DFT results

According to rev-vdW-DF2, SnGe3S4 (space group Pm) has a ρ_calc of 4.419 g cm⁻³, a mean distance to the closest neighbouring atom of 2.481 Å, a lattice parameter a of 4.305 Å, a b-axis lattice constant of 3.766 Å, a cell parameter along the c axis of 10.77 Å and an angle β between the conventional lattice vectors a and c of 90.18 deg.

As measured, HfPbO3 (perovskite, Pbam) has a band gap of 3.4 eV (optical measurement). At the MS2 level, cubic HfPbO3 shows a calculated band gap Eg of 2.45 eV.

According to GGA-PBEsol, WSiC2 (space group P3m1) ((0001) biaxial strain, ε = +1.5%) has a strain component in the direction normal to (0001) of -0.756 %.

At the LDA level, BiHg2Br (space group R-3m) shows a N(E) within ~0.2 eV of EF of 0.489 states/eV per atom and an average Fermi velocity of 5.607 10⁵ m/s.

At the GGA-PBE level, Ca3PBi (space group P-6m2) shows a ρ_calc of 3.252 g cm⁻³, a mean distance to the closest neighbouring atom of 2.903 Å, a lattice parameter a of 4.853 Å, a cell parameter along the c axis of 9.018 Å and a mean first-shell distance at the Ca site of 2.810 Å.

At the GGA-PBE level, Sr2TiNbO6 (space group P4/mmm) (+3% biaxial strain in the (001) plane) shows a N(E) within ~0.2 eV of EF of 0.228 states/eV per atom, an E_strain of 23.63 meV/atom and an average in-plane stress (σxx + σyy)/2 (tensile > 0) of 9.420 GPa.

According to rVV10, MgGe2ZrO5 (space group P3m1) (remark: doubtful) has an effective mass of electrons of 0.74 m0.

At the vdW-DF level, Zn2Cd2Se3Te (space group Pm) shows a volume of 30.2 Å3/atom.

At the revPBE level, NbKO3 (space group Amm2) ((100) biaxial strain, ε = -1.5%) (remark: doubtful: it includes the strain energy of another functional's geometry) shows an E_strain of 20.23 meV/atom.

According to GGA-PBEsol, WZrO5 (space group I4mm) (at 4.5 gigapascals) has a lattice parameter a of 5.279 Å, a cell parameter along the c axis of 9.456 Å, a ρ_calc of 4.475 g cm⁻³, a mean distance to the closest neighbouring atom of 1.854 Å, a shortest Zr–X distance (X in the first shell) of 1.974 Å and a longest center-to-vertex distance in the Zr coordination polyhedron of 2.001 Å.

In experiments on unstrained TiO2 (P42/mnm), the volume is 10.39 Å³/atom (300 K, diffraction). According to LDA, TiO2-II (space group Pbcn) (-1.5% [001] uniaxial strain) has a volume of 9.9 Å3/atom.

At the MACE-MPA-0+D3(BJ) (machine-learned potential) level, In2Ga2SSe3 (space group P3m1) (-2% biaxial strain in the (0001) plane) shows a volume of 25.9 Å3/atom.

According to LDA, PdCo4Fe5 (space group P4/mmm) has a heat of formation of 0.04 eV atom⁻¹.

At the GGA-PBE level, ZrHfO4 (space group Pc) (at 4 gigapascals) shows a calculated band gap Eg of 3.85 eV.

According to r²SCAN, Zn2PH (space group P-6m2) (at 4 gigapascals) has a lattice parameter a of 3.917 Å, a cell parameter along the c axis of 4.588 Å, a ρ_calc of 4.433 g cm⁻³, a mean distance to the closest neighbouring atom of 2.261 Å, a shortest P–X distance (X in the first shell) of 2.261 Å and a longest center-to-vertex distance in the P coordination polyhedron of 2.294 Å.

According to r²SCAN, CuPt-ordered GaInSb2 (remark: without LO-TO splitting) has a highest phonon wavenumber at q = 0 (without LO–TO splitting) of 209 cm⁻¹.